[HSE06] ZrSeS2 in P21/m: calculated electronic band gap = 1.72 eV
[HSE06] RbHgF3 in P4/mmm: calculated electronic band gap = 3.54 eV
[r2SCAN+rVV10] RhTeCl in P63/mmc: calculated electronic band gap = 0.91 eV; vs observed: RhTeCl (Cm): band gap 0.7 eV (295 K, transmission EELS onset)
[HSE06] BaBeO2 in I4/mcm: calculated electronic band gap = 4.83 eV